[MEAM (force field)] Mn₂CoNi (Pmmm, orthorhombic), (001) plane strained biaxially by -1%: volume per atom = 11 Å^3/atom
[PET-MAD-S 1.6 (machine-learned potential)] Zn₈S₅Se₃ (P3m1, trigonal), (0001) plane strained biaxially by -1%: volume per atom = 20 Å^3/atom
[GGA-PBE] GaAlBAs3 (P3m1): volume per atom = 20 Å^3/atom
[GFN1-xTB (tight binding)] InAl₂P₃ (P3m1, trigonal): volume per atom = 23 Å^3/atom
[MACE-MPA-0 (machine-learned potential)] cubic CsPbBr3 (Pm-3m), +1.6% uniaxial strain along [111]: volume per atom = 44 Å^3/atom; vs measured: unstrained CsPbBr3 (Pm-3m): volume = 40.45 Å³/atom (diffraction)
[GGA-PBEsol] TiWAl₁₀ (P312, trigonal) (remark: doubtful): volume per atom = 16 Å^3/atom
[SevenNet-0 (machine-learned potential)] sodium zinc fluoride (Cmcm, orthorhombic), at 16 gigapascals: volume per atom = 10 Å^3/atom; vs measured: NaZnF3 (Pnma) at ambient pressure: volume = 11.72 Å³/atom (293 K, diffraction)
[Tersoff (force field)] Ge₂Si (Imm2, orthorhombic): volume per atom = 22 Å^3/atom
[LDA] Sr₂HfPbO₆ (Amm2, orthorhombic): volume per atom = 14 Å^3/atom
[LDA] barium orthotitanate (I4/mmm, tetragonal): volume per atom = 15 Å^3/atom; vs measured: Ba2TiO4 (P21/c): volume = 17.61 Å³/atom (diffraction)
[SevenNet-l3i5 (machine-learned potential)] YSc₂N₃ (Immm, orthorhombic), [100] axis strained uniaxially by +1%: volume per atom = 13 Å^3/atom
[rVV10] BiI3-type ferric chloride, [11-20] axis strained uniaxially by +3% (remark: not the ground state): volume per atom = 24 Å^3/atom; vs measured: unstrained FeCl3 (R-3): volume = 23.12 Å³/atom (diffraction)